DFT results

With HSE, we obtain for EuPt (space group P63/mmc) (remark: without LO-TO splitting) an ω_max(Γ) of 145 cm⁻¹.

With GGA-PBEsol, we obtain for Ti4CoPd (space group P4/mmm) a volume per atom of 14.6 Å³/atom.

Calculations on Hf3NbO8 (space group P-4m2) with SevenNet-l3i5 (machine-learned potential) yield a volume per atom of 11.3 Å³/atom.

Calculations on VSe (space group P63/mmc) with LDA (remark: not the ground state) yield a total magnetic moment per atom of 1.19 μB per atom.

Calculations on ordered HgS0.5Se0.5 (space group R3m) (R3m order with 50% unlike pairs) with Stillinger-Weber (force field) yield an energy relative to the R3m ordering with 25% unlike pairs of 0.006 meV atom⁻¹.

With GGA-PBEsol, we obtain for MoNbO5 (space group Pmma) a density of electronic states g(E) within roughly 0.4 eV on either side of the Fermi level of 0.274 states/eV per atom.

Calculations on C2La3Si2 (space group I4/mmm) with LDA yield a volume per atom of 20.3 Å³/atom.

Calculations on Co3Ni (space group I4/mmm) (+2% uniaxial strain along [110]) with MEAM (force field) yield a volume per atom of 11.1 Å³/atom.

With r2SCAN+D3(BJ), we obtain for Nb2S2Se4V (space group P3m1) a density of electronic states g(E) within roughly 0.2 eV on either side of the Fermi level of 0.650 states/eV per atom, a spin polarization near the Fermi level of 11.30 % and a largest atomic spin magnetic moment of 1.192 μB.

Calculations on RbTe (space group P-62m) with GGA-PBEsol yield an electron band mass of 0.22 m₀.

Calculations on CdFeSn5 (space group Ama2) with PET-OMat-S (machine-learned potential) yield a volume per atom of 24.5 Å³/atom.

Calculations on Al3CoCu3Pt (space group P4mm) with MACE-MPA-0 (machine-learned potential) yield a heat of formation of -0.34 eV atom⁻¹.

Calculations on MoSe2Sn2Te4 (space group P3m1) with OFR2 yield a theoretical VBM–CBM gap of 0.00 eV.

With Stillinger-Weber (force field), we obtain for Hg2Cd4S3Se3 (space group P3m1) (remark: without LO-TO splitting) an ω_max(Γ) of 364 cm⁻¹.

With MS-B86bl, we obtain for IrRhGa4 (space group P4/mmm) a theoretical VBM–CBM gap of 0.00 eV.

Calculations on NpB2 (space group P6/mmm) with AM05 yield a total magnetic moment per atom of 0.00 μB per atom. As measured, it has a saturation moment per atom of 0.1 μB (AlB2 type, approximate, magnetization).

Calculations on Cd2EuSb2 (space group P-3m1) with HSE yield a total magnetic moment per atom of 1.40 μB per atom. As measured, Cd2EuSb2 (P-3m1) has a saturation moment per atom of 1.4 μB (trigonal, single crystal, in a saturating field, 2 K, isothermal magnetisation).

Calculations on HfIr2Mg2TiZn2 (space group P-4m2) with HSE yield a density of electronic states g(E) within roughly 0.2 eV on either side of the Fermi level of 0.512 states/eV per atom.

Calculations on MgZrGa6 (space group Cm) with HSE yield a theoretical VBM–CBM gap of 0.00 eV.

Calculations on Sc6TeSe4 (space group C2/m) with HSE yield a density of electronic states g(E) within roughly 0.4 eV on either side of the Fermi level of 0.425 states/eV per atom.

With TM, we obtain for Ga5PtU (space group P4/mmm) (remark: not the ground state; doubtful) a total magnetic moment per atom of 0.19 μB per atom.

With MACE-MPA-0+D3(BJ) (machine-learned potential), we obtain for C15H26O3S (space group P1) a volume per atom of 9.3 Å³/atom. In the lab, it shows a volume of 8.56 Å³/atom (293 K, diffraction).

With rev-vdW-DF2, we obtain for SSeW (space group P3m1) (P3m1 order with 20% unlike pairs) a volume per atom of 19.3 Å³/atom.

Calculations on BeGeNa2S4 (space group I-4) with PET-OMat-S (machine-learned potential) yield a min. optical phonon freq. at Γ (imag. as negative) of 86.48 cm⁻¹.